1. Cs3V2CrF12 (space group Amm2, #38): DFT-PBEsol D(E) averaged from about 0.4 eV below to about 0.4 eV above EF 0.353 states/eV per atom, spin polarization ratio near the Fermi energy 100 %, maximum site-projected spin moment 2.358 μ_B
2. PbSnAs2 (space group R3m, #160): DFT-PBE D(E) averaged from about 0.2 eV below to about 0.2 eV above EF 0.485 states/eV per atom, mean carrier speed at the Fermi energy 6.912 10⁵ m/s
3. InGa3P3As (space group Cm, #8), -2% biaxial strain in the (001) plane: GFN1-xTB (tight binding) elastic strain energy 6.879 meV atom⁻¹, ⟨σ∥⟩ (tension positive) -2.407 GPa
4. GaAl6As5Sb2 (space group R3m, #160): PET-OMat-S (machine-learned potential) B0 59 GPa
5. SiGe2P4 (space group P21/m): DFT-r2SCAN volume per atom 22.8 Å³/atom
6. PbZr3O4H6 (space group Fm-3m, #225), at 12 GPa: r2SCAN+rVV10 volume per atom 10.0 Å³/atom
7. HgTe (space group F-43m, #216): rSCAN volume per atom 35.7 Å³/atom; vs experiment: volume 34.01 Å³/atom (diffraction)
8. MoSTe (space group R3m, #160), +2% uniaxial strain along [1-100]: r2SCAN+D3(BJ) elastic strain energy 4.090 meV atom⁻¹, uniaxial stress (+ tensile, − compressive) 3.075 GPa
9. IrCo (space group R-3m), -0.75% biaxial strain in the (0001) plane: DFT-PBE (remark: not the ground state) volume per atom 12.8 Å³/atom
10. MoNi (space group P4/mmm, #123): PET-OMat-S (machine-learned potential) C44 147.7 GPa, VRH Poisson's ratio 0.327, vL (polycrystal) 5.964 km/s, shear sound speed (polycrystalline) 3.022 km/s, elastic Debye temperature θD 427.6 K
11. tetragonal HfO2: DFT-PBEsol C11 387.8 GPa, C12 239.6 GPa, C13 73.14 GPa, C33 321.8 GPa, C44 24.24 GPa
12. Pb2TiZrO6 (space group Fm-3m, #225): DFT-PBE E_form -2.33 eV atom⁻¹
13. Hf3Zr3Al2N2 (space group Amm2, #38), +3.6% biaxial strain in the (100) plane: PET-OMat-S (machine-learned potential) volume per atom 17.9 Å³/atom
14. Cd6SSe5 (space group P3m1, #156): DFT-PBEsol (remark: doubtful: it includes the strain energy of another functional's geometry) E_form -0.55 eV atom⁻¹
15. CuSn4 (space group Ccce), +2% biaxial strain in the (001) plane: DFT-PBE lattice constant a 6.580 angstrom, b-axis length 12.14 angstrom, cell length c 6.279 angstrom, D_calc 7.132 g/cc, mean NN distance 2.800 angstrom, min. Sn–1NN distance 2.800 angstrom
16. LuCu4Al8 (space group I4/mmm, #139): rev-vdW-DF2 E_form -0.28 eV atom⁻¹
17. LiCu3Sn2 (space group P-3m1): DFT-PBEsol D(E) averaged from about 0.4 eV below to about 0.4 eV above EF 0.376 states/eV per atom
18. 3R-MoSSe (space group R3m), +3% uniaxial strain along [11-20]: SevenNet-l3i5+D3(BJ) (machine-learned potential) elastic strain energy 6.206 meV atom⁻¹, uniaxial stress (+ tensile, − compressive) 3.562 GPa
19. TiSSe (space group R3m, #160): r2SCAN+rVV10 (remark: doubtful: it includes the strain energy of another functional's geometry) E_form -1.28 eV atom⁻¹
20. K3BaSe2I (space group P4/mmm, #123): DFT-PBEsol volume per atom 41.7 Å³/atom
21. RbF, 2D form: DFT-PBEsol CBM depth below vacuum 0.77 eV
22. Os2InZn4Ga (space group R-3m, #166): DFT-PBE D_calc 11.22 g/cc, mean NN distance 2.643 angstrom, lattice constant a 4.420 angstrom, cell length c 21.68 angstrom, average In-site bond length (8 nearest neighbors) 2.762 angstrom
23. Ba2TiWO6 (space group P4/mmm, #123): LAK D(E) averaged from about 0.2 eV below to about 0.2 eV above EF 0.281 states/eV per atom
24. BN (space group P-6m2, #187), -1.5% biaxial strain in the (0001) plane: GFN1-xTB (tight binding) calculated band gap 4.09 eV; vs experiment: unstrained BN (P-6m2): optical gap 6.04 eV (deep-UV cryogenic micro-photoluminescence of the exciton)
25. GeZnSSe (space group P-6m2, #187), at 1.5 GPa: rev-vdW-DF2 calculated band gap 0.34 eV
26. wurtzite CdS: HSE06@PBE calculated band gap 2.13 eV; vs experiment: band gap 2.53 eV (wurtzite, 300 K)
27. YAlGa2N4 (space group I-4, #82), -0.8% uniaxial strain along [001]: mBJ calculated band gap 3.26 eV
28. Tl5RbCl5Br (space group Pmmm, #47), -2.4% biaxial strain in the (001) plane, other dimensions held: DFT-PBE hole effective mass mh* harmonically averaged over directions 0.460 m₀, elastic strain energy 5.276 meV atom⁻¹, ⟨σ∥⟩ (tension positive) -1.040 GPa
29. WTe2, sheet, +4% uniaxial strain in its plane, at right angles to a shortest lattice vector: WC electron work function 4.40 eV
30. AlY6Li (space group P-6m2, #187): PET-MAD-S 1.6 (machine-learned potential) isotropic shear modulus μ (Hill approximation) 15.20 GPa, E_VRH 40.31 GPa, C11 66.21 GPa, C12 32.78 GPa, C13 19.77 GPa, C33 71.05 GPa
31. Pb3CdTe4 (space group R-3m, #166): PET-OMat-S (machine-learned potential) volume per atom 33.7 Å³/atom
32. GeC (space group P-6m2, #187): rev-vdW-DF2 (remark: without LO-TO splitting) top zone-centre optical mode 842 1/cm